Simulation summary

- PrMg2Ni7Al2 (01-12) (R-3m, rhombohedral), no spin: DFT (r2SCAN) γ_surf 1.6 J/m2
- tetragonal La-4310: DFT (r2SCAN) G 94 GPa, Young's modulus of elasticity 241 GPa
- La3SbO7 (Cmcm, orthorhombic): DFT (r2SCAN) E_f -3.2 eV per atom
- GdMn2O5 (Pbam), transition: Néel: r2SCAN fit to orders molecular-field Néel point (fit to ordered spin states) 139 K, θCW (fit to energies of magnetic configurations) -51 K
- Mg2HgSe3 (Cc): hybrid DFT (HSE06) calculated band-gap energy 2.2 eV
- HfAl4C4 (P-3m1, trigonal), Cl_i: DFT (r2SCAN) Cl–host binding energy for a single guest atom -3.99 eV, V(host + one Cl atom) − V(host) 22.0 Å³, ΔM_tot of the cell on adding one Cl atom 0.00 μB
- Cu2MnSnTe4 (I-42m, tetragonal): DFT (r2SCAN) mean atomic volume 29 Å^3/atom
- cubic barium titanium oxide (Pm-3m, cubic): hybrid DFT (HSE06) mean atomic volume 13 Å^3/atom [lab value: volume 12.89 Å³/atom (diffraction)]
- TeSe (P1, triclinic), Ga_i: a hydrogen-like model (on r2SCAN+rVV10's band mass) (remark: a hydrogen-like estimate) HSE06 donor ionization energy 0.00 eV
- Zr3MoN6 (Cmc21, orthorhombic): DFT (r2SCAN) density 6.06 g/cm3, E_compound − E_competing phases 19 meV per atom, cohesive energy Ec 6.52 eV per atom
- Sr6Ru3O14 (P3, trigonal): r2SCAN+rVV10 net magnetic moment μ 0.0 μB/atom
- PuScB4 (10-12) (P6/mmm, hexagonal): DFT (r2SCAN) r²SCAN ΔE_ads(H) -1.311 eV, E_ads of CO (r2SCAN) -2.40 eV, atomic hydrogen adsorption energy minus CO adsorption energy from the r²SCAN meta-GGA 1.09 eV